Simulation summary

PBEsol gives TiWO5 (I4mm) a volume of 17.2 A^3/atom.
PBE predicts that HfS2 (Fm-3m) has a volume of 20.1 A^3/atom.
PBEsol gives Cd2Zn3S3Te2 (R3m) (+1% biaxial strain in the (11-20) plane) a volume of 25.0 A^3/atom.
rev-vdW-DF2 gives GeSi2C2Sn (P3m1) a volume of 15.2 A^3/atom.
PBE predicts that BiAlO3 (R32) has a volume of 12.5 A^3/atom.
LAK predicts that Pd6GeSi2 (P-62m) (+0.5% uniaxial strain along [11-20]) has a volume of 15.3 A^3/atom.
PBE gives Ho2Fe14Ga3C2 (C2/m) a volume of 12.7 A^3/atom.
PET-MAD-S 1.6 (machine-learned potential) gives CuPt-ordered Ga2AsSb (R3m) (-1.5% uniaxial strain along [0001]) a volume of 25.6 A^3/atom.
When ZnSe (P63mc) is measured, the volume is 22.39 Å³/atom (diffraction). PBE predicts that hexagonal ZnSe has a volume of 23.8 A^3/atom.
r2SCAN gives YPt2CdP (P4/nmm) a volume of 19.4 A^3/atom.
PBE+D3(BJ) gives Ga2TeSe (P-6m2) (-1% biaxial strain in the (0001) plane) a volume of 26.9 A^3/atom.
PBEsol predicts that Ti2GeSi3 (P2/c) (-2% biaxial strain in the (001) plane) has a volume of 13.7 A^3/atom.
Experimentally, unstrained CdCr2S4 (Fd-3m) has a volume of 19.05 Å³/atom (diffraction). r2SCAN gives spinel CdCr2S4 (Fd-3m) (-0.5% biaxial strain in the (001) plane) a volume of 19.3 A^3/atom.
GFN1-xTB (tight binding) gives InAlP2 (P-4m2) a volume of 23.8 A^3/atom.
PBEsol gives Fe2Co5Ni (P4/mmm) a volume of 10.6 A^3/atom.
PBE gives Se2MoO9 (P-3m1) a volume of 12.7 A^3/atom.
SevenNet-0 (machine-learned potential) gives K4P3Br3 (Cm) a volume of 40.0 A^3/atom.
GFN1-xTB (tight binding) predicts that Ge11Si (P3m1) has a volume of 24.2 A^3/atom.
In the lab, unstrained NaAu2 (Fd-3m) shows a volume of 20.16 Å³/atom (diffraction). PBEsol predicts that NaAu2 (Fd-3m) (-0.5% biaxial strain in the (001) plane) has a volume of 20.1 A^3/atom.
vdW-DF-C09 gives NaLaTi2O6 (P4/mmm) a volume of 11.6 A^3/atom.
MACE-MPA-0 (machine-learned potential) gives HfTa3C2P2 (P3m1) a volume of 13.8 A^3/atom.
Stillinger-Weber (force field) gives Zn2SeTe (Pmn21) a volume of 25.6 A^3/atom.
When unstrained Li3LaBi2 (P-3m1) is measured, the volume is 24.06 Å³/atom (200 K, diffraction). PET-OMat-S (machine-learned potential) gives Li3LaBi2 (P-3m1) (+1% biaxial strain in the (0001) plane) a volume of 25.1 A^3/atom.
PBEsol predicts that MgZnSnO4 (Imma) (+1% biaxial strain in the (001) plane) has a volume of 11.8 A^3/atom.